GGA-PBEsol predicts that cubic MgZnIn4O8 [F-43m, cubic] has a shear modulus (Hill average) of 59.64 GPa, a Young's modulus (Hill average) of 157.4 GPa, a highest zone-centre vibration of the computed cell of 579.5 cm⁻¹, an energy of mixing from MgIn2O4 and ZnIn2O4 in the Fd-3m structure of -1.112 meV/atom, a Poisson's ratio (Hill average) of 0.320 and a longitudinal speed of sound in a polycrystal of 5.988 km/s.

DFT-LDA gives orthorhombic Sr2Bi2O4BrCl [Amm2, orthorhombic] a shear modulus (Hill average) of 23.35 GPa, a Young's modulus (Hill average) of 60.58 GPa, a highest zone-centre vibration of the computed cell of 561.0 cm⁻¹, an energy of mixing from SrBiO2Br and SrBiO2Cl in the Cmcm structure of 2.343 meV/atom, a Poisson's ratio (Hill average) of 0.297 and a longitudinal speed of sound in a polycrystal of 3.514 km/s.

SevenNet-0 (machine-learned potential) predicts that tetragonal Fe2Pt3Pd3 [P4mm, tetragonal] has a shear modulus (Hill average) of 61.04 GPa, a Young's modulus (Hill average) of 165.2 GPa, an elastic constant C11 of 227.1 GPa, an elastic constant C12 of 164.8 GPa, an elastic constant C13 of 168.3 GPa and an elastic constant C33 of 233.2 GPa.

PET-MAD-S 1.6 (machine-learned potential) predicts that triclinic Al2In4P2As3Sb [P1, triclinic] has a shear modulus (Hill average) of 30.10 GPa, a Young's modulus (Hill average) of 77.40 GPa, a highest zone-centre vibration of the computed cell of 396.1 cm⁻¹, an energy of mixing from Al6P2As3Sb and In6P2As3Sb in the Cm structure of -1.837 meV/atom, a Poisson's ratio (Hill average) of 0.286 and a Vickers hardness (empirical estimate) of 4.545 GPa.

DFT-LDA gives tetragonal AgAuHgSiTe4 [I-4, tetragonal] (remark: doubtful) a shear modulus (Hill average) of 16.28 GPa, a Young's modulus (Hill average) of 44.64 GPa, a Poisson's ratio (Hill average) of 0.371, a longitudinal speed of sound in a polycrystal of 3.280 km/s, a transverse speed of sound in a polycrystal of 1.486 km/s and an elastic Debye temperature of 161.6 K.

MACE-MPA-0 (machine-learned potential) predicts that orthorhombic Zn5S2Se2Te [Imm2, orthorhombic] has a shear modulus (Hill average) of 24.54 GPa, a Young's modulus (Hill average) of 64.27 GPa, a Poisson's ratio (Hill average) of 0.310, a longitudinal speed of sound in a polycrystal of 4.303 km/s, a transverse speed of sound in a polycrystal of 2.259 km/s and an elastic Debye temperature of 263.1 K.

SevenNet-l3i5+D3(BJ) (machine-learned potential) predicts that monoclinic Sb6SSe2Te6 [Cm, monoclinic] has a shear modulus (Hill average) of 16.25 GPa, a Young's modulus (Hill average) of 43.63 GPa and a Poisson's ratio (Hill average) of 0.342.

Experimentally, Ga2O3 (C2/m) has a shear modulus of 88 GPa (β, 298 K, Voigt average of measured single-crystal stiffnesses) and a Young's modulus of 209.3 GPa (single crystal, resonant ultrasound spectroscopy). GGA-PBE gives β-Ga2O3 a shear modulus (Hill average) of 69.10 GPa and a Young's modulus (Hill average) of 180.7 GPa.